Compound, Space group, Theory, Remark, Bulk modulus [GPa], experiment
tetragonal NiMn2Zn, #123, DFT-PBEsol, -, 147, -
hexagonal HgZnS2, #186, DFT-PBEsol, -, 67, -
orthorhombic CaZrSi2, #38, MACE-MPA-0 (machine-learned potential), -, 81, -
B2 ScAg, -, DFT (LDA), -, 102, -
SnCuO2, P4mm, DFT (LDA), -, 44, -
trigonal BaSrHgAs2, #156, DFT-PBE, -, 34, -
rock-salt scandium mononitride, -, CHGNet 0.3.0 (machine-learned potential), -, 171, "bulk modulus = 221 GPa (powder, synchrotron XRD in a diamond anvil cell to 53.9 GPa)"
rhombohedral Mg2SnGeO6, #146, MACE-MPA-0 (machine-learned potential), -, 150, -
fluorite-type PtSn2, -, DFT-PBE, -, 92, -
orthorhombic TiVSi2, #47, PET-OMat-S (machine-learned potential), -, 147, -
chalcopyrite magnesium silicon nitride, -, SevenNet-l3i5 (machine-learned potential), -, 176, MgSiN2 (Pna21): bulk modulus = 184 GPa (powder)
Sn5C3, P-43m, PET-MAD-S 1.6 (machine-learned potential), -, 89, -
orthorhombic CoNi5Cu2Al8, #65, PET-OMat-S (machine-learned potential), -, 150, -
monoclinic Co2PtRuSi4, #6, PET-OMat-S (machine-learned potential), -, 188, -
trigonal CdZnTe2, #156, Stillinger-Weber (force field), -, 49, -
In2Ga2N3Sb, P1, SevenNet-l3i5 (machine-learned potential), -, 41, -
Hg3S2Se, I-4m2, PET-MAD-S 1.6 (machine-learned potential), -, 51, -
LaAlO3, Imma, DFT-PBE, doubtful: the cell is unstable against strain in DFT, 181, "LaAlO3 (rhombohedral perovskite, R-3c): bulk modulus = 177 GPa (XRD)"
cubic SnSiO4, #216, DFT-PBE, -, 104, -
orthorhombic K4AgInH8, #65, PET-OMAD-S (machine-learned potential), -, 12, -
monoclinic indium(II) selenide, -, PBE+D3(BJ), -, 33, bulk modulus = 44 GPa (equation-of-state fit)
trigonal Ta2MoC3, #164, PET-OMat-S (machine-learned potential), -, 315, -
monoclinic YSc2InN4, #10, DFT-PBEsol, -, 190, -
orthorhombic ZrVCu6, #25, MACE-MPA-0 (machine-learned potential), -, 132, -